Relaxed structures from a DFT study of Re on Sn's site in SnO (P4/nmm)

They can include metastable forms and reference structures, such as a clean host or a free molecule. Learned potentials proposed many of the starting structures, and made any amorphous part.

A periodic cell (O24ReSn23, charge -1, atomic moments summing to 1.8 μB), relaxed in r2SCAN+rVV10 with forces of up to 0.16 eV/Å left:
48
Lattice="7.5891 -3.7946 4.7668 3.7946 7.5891 -4.7668 -3.7946 7.5891 4.7668" pbc="T T T"
Sn 3.233 7.049 -1.695
Sn 6.695 6.58 -1.252
Sn 2.816 10.487 -1.282
Sn 2.854 2.87 -1.031
O 4.765 6.647 -0.175
O 2.838 8.557 -0.172
O 4.792 2.813 0.037
O 8.52 2.822 0.049
O 6.635 4.72 -0.037
O 8.511 6.591 0.028
O 0.991 10.495 -0.021
O 2.851 0.972 0.235
O 0.88 2.778 0.165
O 2.81 4.6 0.153
O 10.42 4.683 0.243
O 0.764 6.637 0.151
O 1.011 14.241 0.195
Re 0.95 0.94 0.978
Sn 4.75 8.536 0.998
Sn 4.689 4.794 1.142
Sn 0.975 8.52 1.087
Sn 4.841 0.95 1.233
Sn 8.417 4.742 1.225
Sn 0.947 4.824 1.181
Sn 1.031 12.263 1.204
Sn 2.478 2.448 3.062
Sn 6.658 2.858 3.646
Sn 2.883 6.624 3.638
Sn 6.662 6.701 3.597
Sn 2.851 10.394 3.628
Sn 6.605 -0.994 3.696
Sn -0.902 6.661 3.709
Sn 6.626 10.423 3.734
O 2.868 0.928 4.605
O 0.945 2.834 4.581
O 6.634 0.859 4.736
O 6.687 4.862 4.699
O 4.802 6.714 4.727
O -0.91 4.752 4.759
O 2.896 4.888 4.837
O 0.945 6.678 4.816
O 2.868 8.516 4.808
O 4.934 2.884 4.862
O 6.696 8.578 4.858
Sn 4.715 1.035 5.862
Sn 1.066 4.675 5.867
Sn 4.765 4.74 5.888
Sn 4.764 8.513 5.999

A periodic cell (O24ReSn23, charge +2, net moment 1 μB), relaxed in HSE06 with forces of up to 0.14 eV/Å left:
48
Lattice="7.5891 -3.7946 4.7668 3.7946 7.5891 -4.7668 -3.7946 7.5891 4.7668" pbc="T T T"
Sn 2.876 6.696 -1.173
Sn 6.584 6.653 -1.153
Sn 2.866 10.391 -1.169
Sn 2.906 2.882 -1.121
O 4.724 2.812 0.028
O 8.55 2.861 0.008
O 2.823 4.749 -0.038
O 6.608 4.728 0.02
O 4.721 6.642 0.018
O 8.512 6.638 -0.016
O 0.962 6.675 -0.035
O 2.866 8.546 0.008
O 6.623 8.532 -0.021
O 0.948 10.399 -0.01
O 2.82 12.334 -0.023
O 0.959 2.754 0.126
O 10.486 4.772 0.143
O 2.78 0.932 0.173
Re 0.94 0.955 0.72
Sn 0.968 4.851 1.14
Sn 0.949 8.533 1.132
Sn 4.749 8.553 1.142
Sn 0.964 12.241 1.142
Sn 4.818 0.957 1.196
Sn 4.722 4.758 1.155
Sn 8.455 4.75 1.176
Sn 6.565 -0.903 3.643
Sn 2.819 2.825 3.58
Sn 6.63 2.86 3.605
Sn 6.634 6.607 3.615
Sn 2.878 6.655 3.636
Sn 2.841 10.427 3.649
Sn 6.572 10.381 3.622
Sn -0.877 6.608 3.65
O 4.733 2.822 4.723
O 0.94 2.86 4.746
O 2.848 4.744 4.726
O 6.685 8.535 4.739
O 6.689 0.955 4.758
O 6.628 4.718 4.756
O 0.962 6.673 4.775
O 4.768 6.658 4.78
O 2.879 8.551 4.821
O -2.858 6.747 4.886
Sn 4.719 0.966 5.882
Sn 0.973 4.733 5.882
Sn 4.732 4.721 5.893
Sn 4.781 8.534 5.92

A periodic cell (O24ReSn23, charge +1, net moment 2 μB), relaxed in HSE06:
48
Lattice="7.5891 -3.7946 4.7668 3.7946 7.5891 -4.7668 -3.7946 7.5891 4.7668" pbc="T T T"
Sn 6.62 6.642 -1.156
Sn 2.864 6.696 -1.161
Sn 2.865 10.384 -1.156
Sn 2.864 2.934 -1.14
O 4.706 2.825 0.008
O 8.578 2.858 0.01
O 6.625 4.722 0.028
O 2.832 4.783 -0.017
O 4.747 6.645 -0.003
O 0.944 6.675 -0.016
O 2.864 8.541 0.033
O 0.947 10.402 -0.003
O 2.853 12.296 0.003
O 2.753 0.949 0.07
O 0.94 2.892 0.116
O 0.95 14.197 0.124
Re 0.946 0.957 0.624
Sn 4.727 4.764 1.149
Sn 0.943 8.537 1.15
Sn 4.766 8.539 1.135
Sn 4.793 0.965 1.179
Sn 8.482 4.745 1.173
Sn 0.959 4.822 1.168
Sn 0.967 12.265 1.17
Sn 6.609 -0.855 3.634
Sn 2.829 2.817 3.573
Sn 6.622 2.877 3.63
Sn -0.919 6.556 3.639
Sn 6.628 6.607 3.642
Sn 2.858 6.662 3.632
Sn 6.618 10.336 3.626
Sn 2.848 10.429 3.649
O 2.858 0.928 4.741
O 0.969 2.832 4.747
O 4.716 2.842 4.75
O 2.832 4.752 4.71
O 6.733 -2.834 4.804
O 4.761 -0.963 4.767
O 6.651 0.993 4.78
O 6.609 4.732 4.79
O 0.937 6.677 4.773
O 4.739 6.653 4.791
O 6.66 8.5 4.773
O 2.866 8.565 4.828
Sn 4.723 0.962 5.897
Sn 0.982 4.723 5.885
Sn 4.703 4.73 5.908
Sn 4.766 8.536 5.931

A periodic cell (O24ReSn23, net moment 3 μB), relaxed in HSE06:
48
Lattice="7.5891 -3.7946 4.7668 3.7946 7.5891 -4.7668 -3.7946 7.5891 4.7668" pbc="T T T"
Sn 6.631 6.647 -1.163
Sn 2.852 6.665 -1.163
Sn 2.85 10.416 -1.166
Sn 2.9 2.906 -1.128
O 2.901 0.953 0.047
O 8.525 2.835 0.049
O 4.754 2.86 0.036
O 6.647 4.747 0.021
O 2.856 4.765 0.017
O 0.948 6.654 0.015
O 4.747 6.652 -0.02
O 8.533 6.655 0.025
O 2.843 8.543 -0.008
O 0.944 10.438 0.015
O 2.86 12.317 0.022
O 0.958 2.902 0.055
O 10.388 4.736 0.052
O 0.949 14.175 0.057
Re 0.955 0.951 0.506
Sn 0.95 8.544 1.145
Sn 4.749 8.542 1.118
Sn 4.76 0.954 1.186
Sn 0.96 4.78 1.17
Sn 4.757 4.776 1.157
Sn 8.515 4.758 1.191
Sn 0.967 12.304 1.18
Sn 6.587 -0.898 3.64
Sn 2.826 2.819 3.563
Sn 6.64 2.859 3.637
Sn -0.893 6.585 3.641
Sn 2.849 6.645 3.641
Sn 6.578 10.371 3.649
Sn 6.631 6.638 3.654
Sn 2.85 10.435 3.662
O 2.842 0.947 4.736
O 0.953 2.831 4.732
O 4.735 2.845 4.742
O 2.842 4.732 4.727
O 6.643 0.968 4.787
O 6.635 4.748 4.782
O 0.964 6.637 4.797
O 4.73 6.642 4.788
O 2.84 8.541 4.801
O 6.628 8.521 4.813
Sn 4.72 0.974 5.9
Sn 0.979 4.712 5.895
Sn 4.715 4.722 5.902
Sn 4.728 8.522 5.947

A periodic cell (O24ReSn23, charge +3), relaxed in HSE06 with forces of up to 0.17 eV/Å left:
48
Lattice="7.5891 -3.7946 4.7668 3.7946 7.5891 -4.7668 -3.7946 7.5891 4.7668" pbc="T T T"
Sn 6.565 6.647 -1.156
Sn 2.878 6.705 -1.163
Sn 2.861 10.377 -1.173
Sn 2.95 2.931 -1.132
O 4.72 2.809 0.049
O 6.599 4.724 0.033
O 2.817 4.751 -0.021
O 4.724 6.65 0.048
O 8.503 6.639 -0.023
O 0.956 6.678 -0.033
O 2.878 8.544 0.036
O 0.951 10.385 0.005
O 2.807 12.341 -0.025
O 0.982 2.744 0.148
O 2.768 0.931 0.185
O 10.498 4.791 0.169
O 0.92 14.357 0.165
Re 0.926 0.952 0.592
Sn 0.964 4.882 1.136
Sn 0.955 8.524 1.14
Sn 4.761 8.566 1.136
Sn 0.968 12.203 1.138
Sn 4.835 0.954 1.191
Sn 4.724 4.771 1.19
Sn 8.429 4.752 1.179
Sn 6.5 -0.843 3.609
Sn 2.836 2.839 3.567
Sn 6.625 2.875 3.615
Sn -0.822 6.569 3.618
Sn 6.64 6.581 3.622
Sn 2.908 6.654 3.639
Sn 6.504 10.301 3.561
Sn 2.83 10.428 3.659
O 2.825 0.951 4.738
O 4.742 2.823 4.734
O 0.939 2.867 4.736
O 2.856 4.747 4.735
O 6.701 8.528 4.721
O 6.692 0.949 4.757
O 6.627 4.716 4.768
O 0.964 6.669 4.759
O 4.781 6.658 4.785
O 2.884 8.55 4.825
O 4.759 10.449 4.758
Sn 4.7 0.967 5.887
Sn 0.976 4.721 5.883
Sn 4.736 4.72 5.914
Sn 4.787 8.533 5.921

A periodic cell (O24ReSn23, charge -1, net moment 2 μB), relaxed in HSE06:
48
Lattice="7.5891 -3.7946 4.7668 3.7946 7.5891 -4.7668 -3.7946 7.5891 4.7668" pbc="T T T"
Sn 3.365 9.95 -1.834
Sn 2.887 6.591 -1.272
Sn 6.616 6.679 -1.17
Sn 2.895 2.819 -1.05
O 2.901 8.529 -0.236
O 0.99 6.626 -0.055
O 4.794 2.794 0.049
O 0.922 2.868 0.048
O 8.53 2.854 0.022
O 2.885 4.681 0.02
O 6.647 4.757 -0.003
O 10.353 4.772 -0.01
O 4.736 6.629 -0.045
O 0.799 10.453 0.126
O 0.823 14.315 0.188
O 2.782 0.976 0.305
Re 0.809 1.024 0.825
Sn 1.051 8.583 1.048
Sn 4.712 8.586 1.05
Sn 4.825 0.946 1.216
Sn 0.98 4.81 1.156
Sn 4.77 4.783 1.156
Sn 8.511 4.772 1.157
Sn 0.976 12.271 1.194
Sn 6.571 -0.875 3.604
Sn 2.91 2.836 3.556
Sn 6.648 2.851 3.647
Sn 2.88 6.639 3.618
Sn 2.859 10.43 3.641
Sn 6.586 10.399 3.639
Sn 6.682 6.64 3.675
Sn -0.964 6.663 3.786
O 1 2.845 4.631
O 2.873 4.755 4.727
O 4.732 -0.906 4.777
O 2.838 0.945 4.752
O 6.653 0.974 4.79
O 4.751 2.835 4.806
O 6.651 4.688 4.798
O 4.78 6.626 4.799
O 1.003 6.712 4.764
O 2.907 8.537 4.767
O 6.606 8.567 4.76
O -0.973 4.957 4.957
Sn 0.94 4.692 5.844
Sn 4.739 4.735 5.923
Sn 4.764 8.524 5.925
Sn 4.736 0.959 5.953

A periodic cell (O24ReSn23, charge -3), relaxed in HSE06 with forces of up to 0.14 eV/Å left:
48
Lattice="7.5891 -3.7946 4.7668 3.7946 7.5891 -4.7668 -3.7946 7.5891 4.7668" pbc="T T T"
Sn 3.276 7.007 -1.775
Sn 3.144 10.174 -1.764
Sn 6.667 6.599 -1.239
Sn 2.835 2.812 -0.999
O 2.84 8.537 -0.251
O 4.758 6.623 -0.143
O 6.631 4.692 0.029
O 0.854 2.767 0.076
O 4.803 2.772 0.056
O 8.527 2.847 0.057
O 8.474 6.601 0.069
O 2.818 4.537 0.174
O 10.393 4.762 0.21
O 0.755 6.584 0.174
O 0.837 10.498 0.172
O 0.935 14.371 0.196
O 2.789 0.963 0.282
Sn 4.721 8.57 0.931
Sn 1.024 8.537 1.047
Re 0.889 1.001 1.135
Sn 4.838 0.929 1.228
Sn 8.435 4.746 1.223
Sn 0.942 4.767 1.15
Sn 4.683 4.787 1.158
Sn 1.056 12.283 1.209
Sn 2.474 2.401 2.958
Sn 6.553 -0.999 3.697
Sn 6.651 2.834 3.691
Sn 2.907 6.635 3.663
Sn 6.746 6.71 3.663
Sn 2.853 10.41 3.673
Sn -0.954 6.682 3.778
Sn 6.653 10.484 3.751
O 0.941 2.861 4.515
O 2.836 0.921 4.61
O 6.705 4.803 4.686
O 4.862 6.714 4.74
O 6.589 0.839 4.756
O 0.976 6.727 4.768
O 2.916 8.519 4.815
O 6.686 8.645 4.824
O 4.946 2.884 4.903
O -0.936 4.935 4.913
O 2.911 4.943 4.872
Sn 1.015 4.662 5.817
Sn 4.68 1.031 5.893
Sn 4.777 4.746 5.883
Sn 4.813 8.527 5.98

A periodic cell (O24ReSn23, charge -2, net moment 1 μB), relaxed in HSE06 with forces of up to 0.29 eV/Å left:
48
Lattice="7.5891 -3.7946 4.7668 3.7946 7.5891 -4.7668 -3.7946 7.5891 4.7668" pbc="T T T"
Sn 3.262 6.969 -1.722
Sn 3.113 10.189 -1.731
Sn 6.691 6.569 -1.216
Sn 2.86 2.837 -1.011
O 2.853 8.539 -0.262
O 4.759 6.624 -0.152
O 6.628 4.702 0.025
O 0.881 2.782 0.127
O 4.799 2.777 0.054
O 8.528 2.855 0.064
O 2.82 4.566 0.149
O 8.481 6.596 0.066
O 0.849 10.484 0.118
O 10.402 4.743 0.246
O 0.761 6.604 0.154
O 0.926 14.342 0.226
O 2.795 0.975 0.307
Sn 4.721 8.566 0.934
Sn 1.007 8.545 1.04
Re 0.909 0.985 1.071
Sn 4.86 0.941 1.231
Sn 8.424 4.737 1.242
Sn 0.955 4.804 1.155
Sn 4.677 4.784 1.163
Sn 1.05 12.251 1.191
Sn 2.516 2.423 3.019
Sn 6.721 6.7 3.646
Sn 6.561 -0.983 3.713
Sn 6.645 2.848 3.68
Sn 2.906 6.643 3.651
Sn 2.857 10.407 3.667
Sn 6.63 10.461 3.743
Sn -0.939 6.672 3.766
O 0.947 2.854 4.499
O 2.84 0.923 4.593
O 6.683 4.807 4.696
O 4.843 6.712 4.745
O 6.601 0.849 4.766
O 2.893 4.937 4.85
O 0.968 6.739 4.776
O 2.918 8.526 4.817
O 6.678 8.628 4.82
O 4.925 2.882 4.882
O -0.938 4.917 4.884
Sn 1.009 4.666 5.809
Sn 4.686 1.044 5.898
Sn 4.756 4.742 5.883
Sn 4.806 8.521 5.982

A periodic cell (O24ReSn23, charge +1, net moment 4 μB), relaxed in HSE06 with forces of up to 0.11 eV/Å left:
48
Lattice="7.5891 -3.7946 4.7668 3.7946 7.5891 -4.7668 -3.7946 7.5891 4.7668" pbc="T T T"
Sn 2.928 2.92 -1.156
Sn 2.867 6.691 -1.139
Sn 6.604 6.666 -1.132
Sn 2.861 10.398 -1.135
O 2.871 0.942 0.03
O 4.749 2.846 0.021
O 0.967 2.869 0.031
O 8.523 2.851 0.038
O 2.861 4.776 -0.025
O 6.627 4.762 -0.001
O 10.412 4.751 0.045
O 0.964 6.665 -0.016
O 4.738 6.66 0.034
O 2.854 8.548 0.041
O 6.632 8.537 0.029
O 0.947 10.421 -0.007
O 4.747 10.426 0.017
O 2.859 12.304 -0.001
O 0.948 14.203 0.037
Re 0.953 0.948 0.546
Sn 0.97 4.79 1.139
Sn 4.773 0.952 1.175
Sn 4.748 4.766 1.158
Sn 8.494 4.763 1.176
Sn 0.945 8.539 1.151
Sn 4.746 8.546 1.178
Sn 0.961 12.292 1.155
Sn 6.561 -0.869 3.619
Sn 2.826 2.817 3.62
Sn 6.635 2.863 3.622
Sn -0.86 6.561 3.617
Sn 2.866 6.644 3.638
Sn 6.621 6.622 3.644
Sn 2.847 10.433 3.643
Sn 6.55 10.353 3.631
O 2.845 4.722 4.74
O 4.72 -0.929 4.763
O 6.655 0.968 4.775
O 4.727 2.832 4.75
O 6.62 4.734 4.785
O 0.969 6.638 4.781
O 4.733 6.636 4.81
O 2.854 8.544 4.798
O 6.632 8.52 4.791
Sn 4.729 0.969 5.911
Sn 0.977 4.721 5.905
Sn 4.725 4.722 5.91
Sn 4.732 8.528 5.945

A periodic cell (O24ReSn23, charge +2, net moment 3 μB), relaxed in DD-RSH-CAM with forces of up to 0.12 eV/Å left:
48
Lattice="7.5891 -3.7946 4.7668 3.7946 7.5891 -4.7668 -3.7946 7.5891 4.7668" pbc="T T T"
Sn 2.855 10.408 -1.152
Sn 2.935 2.877 -1.11
Sn 2.861 6.67 -1.148
Sn 6.603 6.653 -1.127
O 0.959 2.758 0.03
O 4.75 2.838 0.045
O 8.519 2.84 0.028
O 2.834 4.735 -0.014
O 6.633 4.733 0.019
O 4.722 6.64 0.007
O 0.956 6.661 -0.002
O 8.501 6.659 0.016
O 2.85 8.54 -0.012
O 0.949 10.413 0.009
O 2.871 0.937 0.115
O 10.394 4.764 0.101
Re 0.94 0.955 0.598
Sn 0.962 4.818 1.13
Sn 4.746 4.769 1.14
Sn 0.96 8.536 1.117
Sn 4.736 8.55 1.111
Sn 0.969 12.269 1.126
Sn 4.785 0.954 1.188
Sn 8.488 4.754 1.17
Sn 2.828 2.837 3.61
Sn 6.636 2.853 3.642
Sn 6.638 6.619 3.65
Sn 6.544 10.39 3.639
Sn 6.537 -0.911 3.65
Sn -0.85 6.619 3.653
Sn 2.864 6.644 3.673
Sn 2.839 10.426 3.685
O 4.75 2.834 4.743
O 0.925 2.857 4.748
O -0.971 4.758 4.746
O 6.681 0.946 4.766
O 2.826 0.959 4.754
O 2.855 4.739 4.757
O 6.651 4.727 4.768
O 0.97 6.649 4.802
O -2.851 6.743 4.788
O 4.76 6.652 4.781
O 2.86 8.537 4.812
O 6.675 8.543 4.761
Sn 4.715 0.975 5.883
Sn 0.967 4.719 5.882
Sn 4.746 4.724 5.892
Sn 4.758 8.526 5.913

A periodic cell (O24ReSn23, charge +1, net moment 2 μB), relaxed in DD-RSH-CAM with forces of up to 0.10 eV/Å left:
48
Lattice="7.5891 -3.7946 4.7668 3.7946 7.5891 -4.7668 -3.7946 7.5891 4.7668" pbc="T T T"
Sn 2.868 2.938 -1.124
Sn 6.624 6.645 -1.134
Sn 2.861 6.691 -1.138
Sn 2.861 10.387 -1.134
O 4.709 2.83 0.009
O 8.575 2.853 0.012
O 6.63 4.725 0.028
O 2.835 4.784 -0.012
O 4.749 6.646 -0.002
O 0.944 6.672 -0.013
O 2.863 8.541 0.031
O 0.947 10.404 0.001
O 2.852 12.295 0.004
O 2.758 0.95 0.06
O 0.94 2.897 0.106
O 0.95 14.193 0.116
Re 0.947 0.957 0.591
Sn 4.733 4.766 1.133
Sn 0.942 8.537 1.133
Sn 4.764 8.539 1.12
Sn 4.788 0.965 1.159
Sn 8.488 4.744 1.155
Sn 0.957 4.815 1.151
Sn 0.966 12.272 1.156
Sn 2.83 2.819 3.596
Sn 6.625 2.874 3.644
Sn 6.615 10.335 3.646
Sn 6.608 -0.855 3.651
Sn -0.917 6.555 3.655
Sn 6.629 6.61 3.66
Sn 2.855 6.656 3.65
Sn 2.848 10.429 3.667
O 2.858 0.931 4.747
O 0.967 2.832 4.748
O 4.719 2.843 4.746
O 2.831 4.749 4.716
O 6.726 -2.834 4.798
O 4.761 -0.958 4.77
O 6.65 0.994 4.779
O 6.612 4.731 4.784
O 0.936 6.671 4.775
O 4.739 6.651 4.787
O 6.657 8.499 4.777
O 2.861 8.562 4.825
Sn 4.724 0.967 5.883
Sn 0.98 4.721 5.872
Sn 4.708 4.73 5.89
Sn 4.76 8.531 5.913

A periodic cell (O24ReSn23, net moment 3 μB), relaxed in DD-RSH-CAM with forces of up to 0.10 eV/Å left:
48
Lattice="7.5891 -3.7946 4.7668 3.7946 7.5891 -4.7668 -3.7946 7.5891 4.7668" pbc="T T T"
Sn 2.906 2.91 -1.115
Sn 6.634 6.647 -1.137
Sn 2.851 6.663 -1.138
Sn 2.848 10.419 -1.141
O 2.909 0.953 0.035
O 8.523 2.832 0.05
O 0.959 2.909 0.042
O 4.757 2.863 0.038
O 6.65 4.748 0.023
O 10.38 4.736 0.042
O 2.859 4.766 0.02
O 0.949 6.652 0.016
O 4.749 6.653 -0.014
O 8.533 6.658 0.027
O 2.844 8.543 -0.004
O 0.944 10.44 0.017
O 2.86 12.316 0.023
O 0.949 14.168 0.046
Re 0.956 0.952 0.454
Sn 4.761 4.776 1.144
Sn 0.948 8.544 1.129
Sn 4.748 8.543 1.108
Sn 4.755 0.953 1.167
Sn 0.959 4.775 1.152
Sn 8.522 4.758 1.174
Sn 0.966 12.309 1.164
Sn 2.827 2.821 3.59
Sn 6.582 -0.894 3.652
Sn 6.639 2.858 3.654
Sn -0.889 6.581 3.654
Sn 2.847 6.643 3.66
Sn 6.63 6.638 3.672
Sn 2.849 10.434 3.682
Sn 6.573 10.367 3.663
O 2.842 0.949 4.744
O 0.952 2.831 4.738
O 4.735 2.845 4.742
O 2.84 4.731 4.731
O 6.641 0.969 4.787
O 6.636 4.748 4.779
O 0.964 6.633 4.797
O 4.729 6.641 4.786
O 2.837 8.54 4.802
O 6.624 8.52 4.814
Sn 4.722 0.976 5.886
Sn 0.978 4.713 5.882
Sn 4.717 4.723 5.886
Sn 4.725 8.52 5.93

A periodic cell (O24ReSn23, charge +3), relaxed in DD-RSH-CAM with forces of up to 0.18 eV/Å left:
48
Lattice="7.5891 -3.7946 4.7668 3.7946 7.5891 -4.7668 -3.7946 7.5891 4.7668" pbc="T T T"
Sn 2.858 10.378 -1.153
Sn 2.954 2.93 -1.113
Sn 2.874 6.701 -1.144
Sn 6.571 6.65 -1.134
O 8.549 2.853 -0.003
O 6.604 4.727 0.035
O 2.818 4.752 -0.018
O 8.501 6.646 -0.018
O 0.956 6.677 -0.03
O 4.725 6.65 0.044
O 2.875 8.541 0.033
O 0.953 10.386 0.007
O 2.808 12.341 -0.027
O 0.983 2.739 0.13
O 4.724 2.815 0.052
O 0.922 14.366 0.145
O 2.774 0.933 0.177
O 10.492 4.791 0.163
Re 0.927 0.954 0.568
Sn 0.963 4.879 1.119
Sn 0.955 8.525 1.123
Sn 4.758 8.565 1.122
Sn 0.968 12.205 1.121
Sn 4.828 0.954 1.175
Sn 4.729 4.775 1.174
Sn 8.437 4.753 1.162
Sn 6.497 -0.845 3.627
Sn 2.836 2.839 3.585
Sn 6.629 2.873 3.63
Sn -0.818 6.573 3.635
Sn 6.642 6.583 3.638
Sn 6.502 10.303 3.585
Sn 2.901 6.651 3.656
Sn 2.831 10.428 3.682
O 2.825 0.954 4.743
O 4.745 2.825 4.731
O 0.936 2.863 4.736
O 2.854 4.744 4.737
O 6.698 8.526 4.726
O 6.692 0.95 4.755
O 6.63 4.717 4.764
O 0.964 6.665 4.765
O 4.779 6.656 4.78
O 2.879 8.547 4.824
Sn 4.7 0.972 5.874
Sn 0.975 4.717 5.868
Sn 4.739 4.72 5.895
Sn 4.78 8.527 5.907

A periodic cell (O24ReSn23, charge +3), relaxed in DD-RSH-CAM with forces of up to 0.27 eV/Å left:
48
Lattice="7.5891 -3.7946 4.7668 3.7946 7.5891 -4.7668 -3.7946 7.5891 4.7668" pbc="T T T"
Sn 2.85 10.406 -1.153
Sn 2.986 2.916 -1.123
Sn 6.579 6.644 -1.129
Sn 2.856 6.671 -1.141
O 8.526 2.849 0.018
O 2.833 4.735 0
O 6.619 4.724 0.029
O 4.719 6.641 0.029
O 8.482 6.648 0.001
O 0.954 6.668 0.004
O 2.862 8.539 0.001
O 6.611 8.547 -0.02
O 0.948 10.402 0.019
O 2.845 0.927 0.114
O 0.998 2.731 0.069
O 4.746 2.828 0.064
O 10.426 4.797 0.116
Re 0.925 0.956 0.49
Sn 0.965 4.846 1.133
Sn 0.969 8.534 1.121
Sn 4.741 8.556 1.106
Sn 0.969 12.234 1.132
Sn 4.794 0.949 1.181
Sn 4.749 4.777 1.17
Sn 8.47 4.758 1.174
Sn 6.469 -0.862 3.617
Sn 2.841 2.847 3.613
Sn -0.789 6.592 3.626
Sn 6.641 6.602 3.65
Sn 6.479 10.316 3.591
Sn 6.634 2.859 3.651
Sn 2.893 6.645 3.675
Sn 2.831 10.427 3.691
O 0.922 2.865 4.743
O -0.99 4.775 4.747
O 6.69 0.932 4.77
O 4.756 2.825 4.752
O 2.862 4.744 4.761
O 6.653 4.727 4.771
O 0.98 6.654 4.785
O 4.773 6.659 4.785
O -2.873 6.778 4.848
O 2.869 8.541 4.815
O 6.687 8.538 4.75
Sn 4.695 0.967 5.882
Sn 0.968 4.717 5.875
Sn 4.753 4.724 5.897
Sn 4.759 8.526 5.92

A periodic cell (O24ReSn23, charge -1, net moment 2 μB), relaxed in DD-RSH-CAM with forces of up to 0.12 eV/Å left:
48
Lattice="7.5891 -3.7946 4.7668 3.7946 7.5891 -4.7668 -3.7946 7.5891 4.7668" pbc="T T T"
Sn 3.364 9.952 -1.802
Sn 2.886 6.588 -1.237
Sn 6.624 6.67 -1.14
Sn 2.897 2.838 -1.047
O 2.913 8.524 -0.215
O 0.988 6.625 -0.058
O 4.793 2.797 0.047
O 0.924 2.894 0.039
O 8.53 2.855 0.026
O 2.888 4.688 0.027
O 6.651 4.756 0
O 10.355 4.776 -0.013
O 4.744 6.628 -0.037
O 6.635 8.531 -0.013
O 0.779 10.452 0.125
O 0.826 14.294 0.164
O 2.795 0.975 0.258
Re 0.83 1.022 0.752
Sn 1.042 8.587 1.031
Sn 0.978 4.815 1.147
Sn 4.774 4.783 1.143
Sn 8.515 4.769 1.15
Sn 4.723 8.582 1.053
Sn 4.818 0.948 1.195
Sn 0.977 12.271 1.172
Sn 6.57 -0.865 3.617
Sn 2.91 2.838 3.583
Sn 2.875 6.64 3.638
Sn 6.646 2.849 3.66
Sn 6.666 6.64 3.691
Sn 2.86 10.426 3.661
Sn 6.581 10.392 3.656
Sn -0.955 6.65 3.785
O 1.005 2.837 4.641
O 2.871 4.752 4.724
O 4.735 -0.907 4.783
O 6.648 0.979 4.796
O 4.745 2.835 4.802
O 6.642 4.684 4.792
O 4.774 6.626 4.805
O 1.003 6.71 4.768
O 2.905 8.538 4.775
O 6.595 8.564 4.763
O -0.969 4.962 4.96
Sn 0.939 4.69 5.832
Sn 4.733 0.963 5.936
Sn 4.737 4.735 5.907
Sn 4.76 8.526 5.914

A periodic cell (O24ReSn23, charge -3), relaxed in DD-RSH-CAM with forces of up to 0.17 eV/Å left:
48
Lattice="7.5891 -3.7946 4.7668 3.7946 7.5891 -4.7668 -3.7946 7.5891 4.7668" pbc="T T T"
Sn 3.289 7.009 -1.764
Sn 3.153 10.167 -1.757
Sn 6.68 6.586 -1.214
Sn 2.831 2.806 -0.982
O 2.85 8.534 -0.256
O 4.765 6.622 -0.148
O 6.637 4.692 0.032
O 0.851 2.77 0.07
O 4.807 2.772 0.059
O 8.526 2.847 0.066
O 8.473 6.596 0.07
O 2.816 4.522 0.182
O 10.387 4.76 0.207
O 0.738 6.583 0.178
O 0.824 10.502 0.169
O 0.933 14.371 0.187
O 2.792 0.967 0.273
Sn 4.724 8.567 0.917
Sn 1.02 8.54 1.023
Re 0.888 1.001 1.123
Sn 0.938 4.763 1.129
Sn 4.679 4.785 1.141
Sn 4.837 0.931 1.212
Sn 8.441 4.744 1.208
Sn 1.058 12.286 1.186
Sn 2.469 2.385 2.966
Sn 6.556 -1.001 3.718
Sn 6.649 2.836 3.708
Sn 2.907 6.646 3.683
Sn 6.737 6.712 3.681
Sn 2.854 10.409 3.696
Sn -0.954 6.691 3.796
Sn 6.652 10.484 3.772
O 0.945 2.852 4.511
O 2.834 0.913 4.604
O 6.701 4.807 4.687
O 4.863 6.721 4.745
O 6.583 0.833 4.758
O 0.978 6.736 4.77
O 2.917 8.521 4.82
O 6.681 8.649 4.827
O 4.955 2.884 4.908
O -0.933 4.951 4.917
O 2.911 4.958 4.874
Sn 1.016 4.664 5.795
Sn 4.682 1.032 5.875
Sn 4.774 4.746 5.866
Sn 4.814 8.53 5.967

A periodic cell (O24ReSn23, charge -2, net moment 1 μB), relaxed in DD-RSH-CAM:
48
Lattice="7.5891 -3.7946 4.7668 3.7946 7.5891 -4.7668 -3.7946 7.5891 4.7668" pbc="T T T"
Sn 3.277 6.968 -1.713
Sn 3.124 10.186 -1.721
Sn 6.699 6.559 -1.188
Sn 2.857 2.833 -0.995
O 2.867 8.536 -0.271
O 4.765 6.629 -0.152
O 6.635 4.7 0.029
O 0.878 2.79 0.116
O 4.801 2.778 0.06
O 8.524 2.852 0.071
O 8.479 6.589 0.068
O 0.843 10.489 0.12
O 2.822 4.555 0.158
O 10.393 4.742 0.243
O 0.748 6.6 0.157
O 0.926 14.341 0.214
O 2.796 0.981 0.29
Sn 4.721 8.565 0.932
Re 0.905 0.989 1.032
Sn 1.006 8.546 1.016
Sn 0.951 4.797 1.131
Sn 4.678 4.786 1.141
Sn 4.85 0.938 1.213
Sn 8.43 4.734 1.225
Sn 1.055 12.26 1.165
Sn 2.506 2.403 3.025
Sn 6.562 -0.986 3.74
Sn 6.64 2.85 3.702
Sn 2.906 6.649 3.678
Sn 6.716 6.701 3.672
Sn 2.855 10.406 3.693
Sn -0.937 6.678 3.788
Sn 6.63 10.463 3.772
O 0.951 2.843 4.496
O 2.832 0.917 4.593
O 6.684 4.809 4.698
O 4.845 6.717 4.749
O 6.592 0.845 4.769
O 0.968 6.747 4.776
O 2.913 8.526 4.825
O 6.674 8.632 4.825
O 4.93 2.884 4.89
O -0.932 4.926 4.886
O 2.897 4.948 4.856
Sn 1.013 4.668 5.783
Sn 4.687 1.043 5.872
Sn 4.757 4.745 5.864
Sn 4.806 8.52 5.963
